TPSS run on α-rhombohedral B finished: theoretical smallest direct gap = 1.944 eV; vs experiment: B (amorphous): smallest direct gap 1.38 eV (film, from spectral dependence of imaginary permittivity, optical constants)
revPBE0 run on Ti2Sn3S7Se3 in P3m1, #156, -0.75% uniaxial deformation along [11-20] (remark: doubtful: the cells may differ in a second way, such as a distortion that only some of them made, so their differences needn't come from the stated change) finished: theoretical band gap = 1.49 eV
DD-RSH-CAM run on B3As2Sb in I-4m2, #119, ε_biax = +1% in the (001) plane finished: theoretical smallest direct gap = 1.441 eV
SG4 run on PbSn5S6 in C2/m, #12 (remark: without LO-TO splitting) finished: top optical phonon = 227 cm-1
PBEsol+SOC run on TiVO3 in R3c, #161 (remark: not the ground state) finished: largest spin moment on one atom = 1.967 μB, largest orbital moment on one atom, in size = 0.039 μB
SevenNet-l3i5 (machine-learned potential) run on GaSiS in R-3m, #166 (remark: doubtful: it includes the strain energy of another functional's geometry) finished: energy of formation = -0.41 eV/atom
PET-OMAD-S+D3(BJ) (machine-learned potential) run on Tl2In3P3S3 in Pm, #6 (remark: without LO-TO splitting) finished: top optical phonon = 354 cm-1
DFT (PBEsol) run on B11 AgTi in P4/nmm, #129 finished: energy of formation = -0.08 eV/atom; vs experiment: formation enthalpy -3.199 kJ/mol (powder, direct synthesis calorimetry)
MVS run on CdGaSbTe in R3m, #160 finished: hole mass (harmonic mean over directions) = 0.200 m_e
r2SCAN+rVV10 run on HgF2 in P3m1 (remark: without LO-TO splitting) finished: top optical phonon = 302 cm-1
DFT (r2SCAN) run on Na2BrCl in Cmmm finished: static permittivity = 3.6
LDA (VWN) run on GeSe2 in P63mc, #186, fixed SnSe2 cell finished: density of states within about 0.2 eV of the Fermi level = 0.386 states/eV per atom